Simulation summary

## orthorhombic Pt2Ge (platinum germanide) (Pnma)
PET-OMat-S (machine-learned potential) results
volume: 16.0 Å³ per atom

## bismuth-V
PBEsol results
volume: 30.2 Å³ per atom
expt.: Bi (R-3m): volume = 34.99 Å³/atom (4 K, diffraction)